According to DFT (r2SCAN), BaCaF₄ (P4/mmm, no. 123) ((001)-plane biaxial strain: +2%) has a computed VBM–CBM gap of 6.80 eV.
At the DFT (r2SCAN) level, LaNi₂Si (R3̄m, no. 166) (strained +2.25% in shear between [0001] and [112̄0]) shows a computed VBM–CBM gap of 0.00 eV.
At the PBE+D3(BJ) level, a two-dimensional (2D) nanosheet of LiO₄Br (at the lattice parameters of LiO₄I) shows a computed VBM–CBM gap of 3.21 eV.
According to DFT (PBE), Li3CoF6 (R-3) has a computed VBM–CBM gap of 0.00 eV.
At the DFT (PBEsol) level, CaAgZn (C2/m) (+1.5% biaxial strain in the (001) plane, other dimensions held) shows a computed VBM–CBM gap of 0.00 eV.
According to DFT (r2SCAN), a two-dimensional (2D) nanosheet of Sb₄Se₅S has a computed VBM–CBM gap of 1.30 eV.
At the PBE+D3 level, Ga6AlP3As4 (R3m) shows a computed VBM–CBM gap of 0.80 eV.
At the DFT (PBEsol) level, ZrTaC (R3m, no. 160) shows a computed VBM–CBM gap of 0.00 eV.
At the HSE06@PBE level, BaSrZr2O6 (Fm-3m) shows a computed VBM–CBM gap of 5.15 eV.
According to rSCAN, fcc Al (at a pressure of 6 GPa) has a computed VBM–CBM gap of 0.00 eV. Measurements on Al (Fm-3m) at ambient pressure find a band gap of 0 eV (a metal, no gap).
According to DFT-LDA, TiRuSi₂ (P4/mmm, no. 123) has a computed VBM–CBM gap of 0.00 eV.
At the hybrid DFT (HSE06) level, elpasolite Cs₂LiYCl₆ (Fm3̄m, no. 225) (under uniaxial strain of +2% in the [110] direction, other dimensions fixed) shows a computed VBM–CBM gap of 6.37 eV. Experimentally, unstrained Cs2LiYCl6 (Fm-3m) has a band gap of 7.5 eV (estimate from optical spectroscopy).
According to revPBE+D3(BJ), MgSnO₂ (P2₁/m, no. 11) (uniaxial [010] strain of -1%) has a computed VBM–CBM gap of 1.58 eV.
According to DFT (PBE), PtNiSi (P63/mmc) (at 7.5 GPa) has a computed VBM–CBM gap of 0.00 eV. Experiment gives PtNiSi (P-62m) at ambient pressure a band gap of 0 eV (metallic, no gap).
At the hybrid DFT (HSE06) level, SrBr₂ (P4₂/mnm, no. 136) shows a computed VBM–CBM gap of 5.67 eV.
According to DFT-LDA, MnPdTe₂ (P3̄m1, no. 164) has a computed VBM–CBM gap of 0.00 eV.
According to DFT (PBEsol), δ1-MoN (under uniaxial strain of +2% in the [11̄00] direction, other dimensions fixed) has a computed VBM–CBM gap of 0.00 eV. Experiment gives unstrained MoN (phase not stated) a band gap of 0 eV (a metal, no gap).
According to HSE06@PBE, Li₂TaNbO₆ (Pmm2, no. 25) (strained +3.6% in shear between [010] and [001]) has a computed VBM–CBM gap of 3.86 eV.
According to DFT (PBE), Ni2Au2In3Sn3 (P3m1) (+1.6% biaxial strain in the (10-10) plane) has a computed VBM–CBM gap of 0.00 eV.
At the PBE+D3 level, a sheet of Sb2SSeI2 (-3% biaxial strain in its plane) shows a computed VBM–CBM gap of 1.72 eV.
At the DFT (r2SCAN) level, Hf3S4Se2 (P-3m1) shows a computed VBM–CBM gap of 0.40 eV.
At the LAK level, Sn6SSe2Te3 (C2) (remark: doubtful: the gap is so narrow that the bands may be crossed or inverted) shows a computed VBM–CBM gap of 0.11 eV.
At the HSEsol level, In₂GaAl₂Sb₅ (R3m, no. 160) shows a computed VBM–CBM gap of 0.60 eV.
According to hybrid DFT (HSE06), cubic SrSnO3 (Pm-3m) has a computed VBM–CBM gap of 2.66 eV. As measured, SrSnO3 (Pnma) has a band gap of 4.0 eV (approximate value).